crystal  space group  system  theory  remark  result  measured
ordered In<sub>0.4</sub>Sc<sub>0.6</sub>N  R3m  -  optPBE-vdW  -  electron effective mass 0.24 mₑ  -
AgLa<sub>3</sub>Y<sub>2</sub>  P4/mmm  -  mBEEF  -  volume per atom 32.9 Å3/atom  -
Cd<sub>3</sub>SnS<sub>2</sub>Te<sub>2</sub>  P3m1  at 6 gigapascals  PET-OMat-S (machine-learned potential)  without LO-TO splitting  highest-frequency Γ mode without LO–TO splitting 285 1/cm  -
LaLu<sub>3</sub>O<sub>6</sub>  Pmn2<sub>1</sub>  -  MACE-MPA-0+D3(BJ) (machine-learned potential)  -  enthalpy of formation -3.77 eV atom⁻¹  -
MgHg<sub>3</sub>S<sub>2</sub>Te<sub>2</sub>  Amm2  at the lattice parameters of CdHg<sub>3</sub>S<sub>2</sub>Te<sub>2</sub>  DFT-PBEsol  -  minimum optical phonon frequency ω<sub>min</sub> at the Γ point (imaginary modes negative) 15.72 1/cm  -
β′-MoO3  P21/c  -  DFT-HSE06  doubtful  volume per atom 14.1 Å3/atom  volume 13.34 Å³/atom (diffraction)
WNb<sub>2</sub>Al<sub>9</sub>  Fmmm  -  DFT-r2SCAN  -  volume per atom 15.4 Å3/atom  -
TiRh<sub>7</sub>  Fm-3m  +3% (001) biaxial strain, out-of-plane dimension fixed  DFT-r2SCAN  -  theoretical E<sub>gap</sub> 0.00 eV  -